BaSrOTe (P4/nmm, #129) (1/1 superlattice) was studied in DFT (PBEsol), where its atomic volume equals 29 Å^3/atom.

Ni3Pd3Cd2 (P-3m1) (2 + 2 superlattice) was studied in hybrid DFT (HSE06), where its atomic volume equals 15 Å^3/atom.

Within DFT (r2SCAN), L12 NbIr3 is found to have an atomic volume of 15 Å^3/atom. When it is measured, the volume is 14.72 Å³/atom (diffraction).

Within SevenNet-l3i5 (machine-learned potential), LaRh2Si2N (I4/mmm, #139) is found to have an atomic volume of 16 Å^3/atom.